HSE06 run on Cs₂SrCdBr₆ [P2₁/c] finished: theoretical bandgap energy = 4.5 eV
G0W0 with spin-orbit coupling run on Cs₂C₂ [Immm] finished: theoretical bandgap energy = 5.0 eV
r²SCAN run on Ga₂SnAs₂ [Imm2] finished: theoretical bandgap energy = 0.0 eV
HSE06 run on BiTaO₄ [C222₁] finished: theoretical bandgap energy = 4.5 eV; vs lab value: BiTaO4 (phase not stated): band gap = 2.7 eV
HSE06 run on layered perovskite Sm₂Ti₂O₇ (remark: 4f levels left out) finished: theoretical bandgap energy = 4.6 eV; vs lab value: Sm2Ti2O7 (Fd-3m): band gap = 3.5 eV
HSE06 run on SnSbSF₃ [Pm] finished: theoretical bandgap energy = 3.0 eV
HSE06 run on Bi₂SnS₄ [R3̄m] finished: theoretical bandgap energy = 1.0 eV; vs lab value: Bi2SnS4 (hexagonal): band gap = 0.54 eV
HSE06 run on AgHgSI [Pna2₁] finished: theoretical bandgap energy = 2.5 eV
r2SCAN+rVV10 run on ScNbTe₂ [P6̄m2] finished: theoretical bandgap energy = 0.0 eV
HSE06 run on BaPoF₆ [R3̄] finished: theoretical bandgap energy = 5.9 eV
HSE06 run on CaSiF₆ [R3] finished: theoretical bandgap energy = 10.3 eV
HSE06 run on BaZnPF [P4/nmm] finished: theoretical bandgap energy = 1.2 eV
GW (G₀W₀@r2SCAN) run on KAsH₂ [C2], start: r²SCAN finished: theoretical bandgap energy = 4.2 eV
HSE06 run on NaLa₂TaO₆ [P2₁/c] finished: theoretical bandgap energy = 5.7 eV
HSE06 run on GaSbO₄ [P2₁2₁2] finished: theoretical bandgap energy = 3.3 eV
HSE06 run on TaPtIn [F4̄3m] finished: theoretical bandgap energy = 1.5 eV
r²SCAN run on Ca₃SnH [Pm3̄m] finished: theoretical bandgap energy = 0.0 eV
HSE06 run on ramsdellite TiO2 [Pnma] finished: theoretical bandgap energy = 4.2 eV; vs lab value: TiO2 (phase not stated): band gap = 3.03 eV (0 K)
DD-r2SCANH with spin-orbit coupling run on matlockite PbClF finished: theoretical bandgap energy = 5.0 eV; vs lab value: optical gap = 4.59 eV (single crystal, transmission edge)
HSE06 run on Ge₂SiO₆ [C2] finished: theoretical bandgap energy = 6.1 eV
r2SCAN+rVV10 run on NaTi₂N₃ [Cmc2₁] finished: theoretical bandgap energy = 2.0 eV
r²SCAN run on Na₃SbO₄ [P2/c] finished: theoretical bandgap energy = 3.1 eV
HSE06 run on hexagonal Rb₂GeF₆ [P6₃mc] finished: theoretical bandgap energy = 8.7 eV
HSE06 run on Li₄H₃F [P3m1] finished: theoretical bandgap energy = 5.5 eV